Simulation summary

Ti₂LaCaO₆ (space group Fm-3m, #225), external pressure of 3 GPa
functional: GGA-PBE
electronic DOS in a window of about ±0.2 eV centered on the Fermi energy: 0.260 states/eV per atom

VTi₂WS₈ (space group Cmm2, #35)
functional: GFN1-xTB (tight binding)
remark: doubtful: it relaxed to a cell whose proportions differ from the given one's by over 8%
mean atomic volume: 18.3 Å^3/atom

wurtzite indium monophosphide (space group P6₃mc, #186)
functional: TASK
calculated Eg^dir: 1.675 eV
observed: InP (P63mc): band gap = 1.42 eV (nanostructure, 300 K, photoluminescence)

ErNi4In (space group F-43m), on the lattice of ErNi4Au
functional: GGA-PBEsol
mean distance to the closest neighbouring atom: 2.551 Å
average of the 16 shortest interatomic distances from the In site: 2.869 Å

NiCo₂RuSi₈ (space group Cm, #8), external pressure of 4 GPa
functional: GGA-PBEsol
electronic DOS in a window of about ±0.4 eV centered on the Fermi energy: 0.342 states/eV per atom

PbK₂Br₆ (space group P4/mnc, #128)
functional: r²SCAN
mean atomic volume: 34.1 Å^3/atom

WMo3Se3S3Te2 (space group Pm)
functional: PBE+D3(BJ)
hole effective mass (harmonic mean over directions): 3.179 m0

indium orthoarsenate (InAsO₄) (space group P3₁21, #152), +1.6% (0001) biaxial strain
functional: LDA
electron band mass: 0.39 m0

anatase-type zirconium oxide
functional: GGA-PBE
remark: doubtful
hole effective mass (harmonic mean over directions): 1.189 m0

GaScYN₃ (space group Imm2, #44)
functional: GGA-PBEsol
unit-cell parameter a: 3.196 Å
length of lattice vector b: 4.663 Å
lattice parameter c: 9.493 Å
mass per unit volume: 5.766 g/cc
mean distance to the closest neighbouring atom: 2.193 Å
shortest Sc nearest-neighbour distance: 2.182 Å

Bi₂SnTe₄ (space group Fmmm, #69)
functional: GGA-PBE
mean atomic volume: 35.8 Å^3/atom

MnTi2SnO6 (space group R3), +0.5% biaxial strain in the (0001) plane
functional: GGA-PBEsol
hole effective mass (harmonic mean over directions): 2.411 m0
largest local spin magnetic moment μ_spin: 4.331 μ_B
E_strain: 0.451 meV per atom
average in-plane stress (tensile positive): 1.457 GPa

NbLi₃S₄ (space group P-43m, #215)
functional: GGA-PBE
G_Hill: 7.26 GPa
Hill-averaged Young's modulus: 18.26 GPa
elastic constant C11: 33.81 GPa
elastic constant C12: 1.97 GPa
elastic constant C44: 4.02 GPa

Hf2Zr2C3N (space group R-3m), +1% biaxial strain in the (0001) plane
functional: r²SCAN
electronic DOS in a window of about ±0.2 eV centered on the Fermi energy: 0.134 states/eV per atom
E_strain: 4.159 meV per atom
average in-plane stress (tensile positive): 5.383 GPa

AlCu₃V₃O₈ (space group C2/m, #12)
functional: PBE+U
largest local spin magnetic moment μ_spin: 2.020 μ_B

Ga₃Al₃K₂ (space group R3m, #160)
functional: PBE+D3
remark: doubtful: it includes the strain energy of another functional's geometry
formation enthalpy: 0.28 eV atom⁻¹

GeSi3C3Sn (space group Pm), -1.6% biaxial strain in the (010) plane
functional: LDA
electronic DOS in a window of about ±0.2 eV centered on the Fermi energy: 0.066 states/eV per atom
E_strain: 7.209 meV per atom
average in-plane stress (tensile positive): -5.380 GPa

MgBrI (space group P3m1, #156)
functional: PBE+D3(BJ)
frequency of the lowest Γ-point optical mode (negative values denote imaginary frequencies): 78.42 cm^-1

HfPbAg₂O₄ (space group P-3m1, #164)
functional: GGA-PBE
remark: doubtful: it includes the strain energy of another functional's geometry
formation enthalpy: -1.25 eV atom⁻¹

ScAlO3 (space group R3c), at 2 GPa
functional: rigid-ion Morse (force field)
mean atomic volume: 9.9 Å^3/atom
observed: ScAlO3 (Pnma) at ambient pressure: volume = 9.30 Å³/atom (293 K, diffraction)

Sn4BNS2 (space group P-3m1)
functional: GGA-PBEsol
remark: doubtful: the result may have an error that comes from the set-up or the analysis
avg. 1NN shell distance (Sn site): 2.610 Å

SnZrHf₂O₈ (space group P1, #1), [001] axis strained uniaxially by +2.4%
functional: r²SCAN
E_strain: 4.330 meV per atom
σ (uniaxial, tension positive): 4.761 GPa

Li2CdPb (space group Fm-3m)
functional: GGA-PBE
electronic DOS in a window of about ±0.2 eV centered on the Fermi energy: 0.339 states/eV per atom
⟨vF⟩: 10.39 10⁵ m/s
polarization-averaged intraband plasma energy: 6.872 eV
ρ × λ (directional average): 11.20 10⁻¹⁶ Ω m²

GeBiSbS4, sheet
functional: GGA-PBE
remark: doubtful
conduction band minimum below the vacuum level: 5.81 eV